Calculated properties

Measurements on AlAs (zinc blende, F-43m) find a highest zone-centre phonon of 363 cm⁻¹ (Raman). Within DFT (PBEsol), WZ AlAs (remark: without LO-TO splitting) is found to have an ω_max(Γ) of 357 cm^-1.
Within PET-OMat-S (machine-learned potential), ordered Cd0.5Zn2.5As2 [P-42m, tetragonal] (remark: without LO-TO splitting) is found to have an ω_max(Γ) of 215 cm^-1.
AlLa3O6 [R-3, rhombohedral] was studied in SevenNet-0 (machine-learned potential) (remark: without LO-TO splitting), where its ω_max(Γ) equals 547 cm^-1.
Experiment gives unstrained CaB6 (Pm-3m) a highest zone-centre phonon of 1291 cm⁻¹ (13 K, Raman scattering). Within DFT (PBEsol), CaB6 [Pm-3m] (on the lattice of BaB6) (remark: without LO-TO splitting) is found to have an ω_max(Γ) of 1133 cm^-1.
ordered Mg0.5Zn0.5O [P3m1, trigonal] (biaxial ε_∥ = +2%, (0001) plane) was studied in PBEsol+D3 (remark: doubtful: it relaxed to a cell whose proportions differ from the given one's by over 8%; without LO-TO splitting), where its ω_max(Γ) equals 633 cm^-1.
Within PET-OMAD-S (machine-learned potential), CuAg3Cl4 [R-3m, rhombohedral] (remark: without LO-TO splitting) is found to have an ω_max(Γ) of 215 cm^-1.
Within MACE-MPA-0 (machine-learned potential), Ti2MoHfO8 [C2/m, monoclinic] (remark: without LO-TO splitting) is found to have an ω_max(Γ) of 734 cm^-1.
Sn2GeSi5 [P-42m] was studied in SevenNet-0 (machine-learned potential) (remark: without LO-TO splitting), where its ω_max(Γ) equals 390 cm^-1.
GeSi11 [Cm] was studied in PET-MAD-S 1.6 (machine-learned potential) (remark: without LO-TO splitting), where its ω_max(Γ) equals 507 cm^-1.
Within DFT (PBE), B2 AlPd (biaxial ε_∥ = -1%, (110) plane) (remark: without LO-TO splitting) is found to have an ω_max(Γ) of 243 cm^-1.
Within DFT (PBE), a sheet of WMoTe4 (+0.8% biaxial strain in its plane) (remark: without LO-TO splitting) is found to have an ω_max(Γ) of 276 cm^-1.
Within PET-OMat-S (machine-learned potential), VCaBaO4 [I4mm, tetragonal] (remark: without LO-TO splitting) is found to have an ω_max(Γ) of 605 cm^-1.
ordered GeS0.5Te0.5 [Pm, monoclinic] (biaxial ε_∥ = -0.8%, (001) plane) was studied in PET-OMat-S (machine-learned potential) (remark: without LO-TO splitting), where its ω_max(Γ) equals 250 cm^-1.
cubic perovskite ZrPbO3 was studied in DFT (PBEsol) (remark: without LO-TO splitting), where its ω_max(Γ) equals 556 cm^-1.
TlZr3 [Pm-3n, cubic] was studied in DFT (PBEsol) (remark: without LO-TO splitting), where its ω_max(Γ) equals 245 cm^-1.
Within Stillinger-Weber (force field), ordered Zn0.5Hg0.5Se [P-4m2, tetragonal] (remark: without LO-TO splitting) is found to have an ω_max(Γ) of 310 cm^-1.
Within DFT-LDA, MoSeTe [P-6m2, hexagonal] (biaxial ε_∥ = -3%, (0001) plane) (remark: without LO-TO splitting) is found to have an ω_max(Γ) of 352 cm^-1.
Within DFT (PBE), Ga8CuLu2 [P4/mmm, tetragonal] (remark: without LO-TO splitting) is found to have an ω_max(Γ) of 211 cm^-1.
Within PET-MAD-S 1.6 (machine-learned potential), a 2D form of GeC (uniaxial strain ε_xx = -0.8%, x ∥ shortest lattice vector) (remark: without LO-TO splitting) is found to have an ω_max(Γ) of 859 cm^-1.
Within rVV10, Mo2SeTe3 [P3m1] (+2% uniaxial strain along [0001]) (remark: without LO-TO splitting) is found to have an ω_max(Γ) of 295 cm^-1.
TiSi [Cmmm] (+1.12% shear strain between [010] and [001]) was studied in PET-OMAD-S (machine-learned potential) (remark: without LO-TO splitting), where its ω_max(Γ) equals 368 cm^-1.
SnZrBa2O6 [P4/mmm, tetragonal] was studied in rigid-ion Morse (force field) (remark: without LO-TO splitting), where its ω_max(Γ) equals 846 cm^-1.
As measured, AlN (F-43m) has a highest zone-centre phonon of 646 cm⁻¹ (film, infrared spectroscopic ellipsometry). Within PBE+D3(BJ)+SOC, cubic AlN [F-43m, cubic] (remark: without LO-TO splitting) is found to have an ω_max(Γ) of 665 cm^-1.
K2FCl [P4/mmm, tetragonal] was studied in PET-MAD-S 1.6 (machine-learned potential) (remark: without LO-TO splitting), where its ω_max(Γ) equals 231 cm^-1.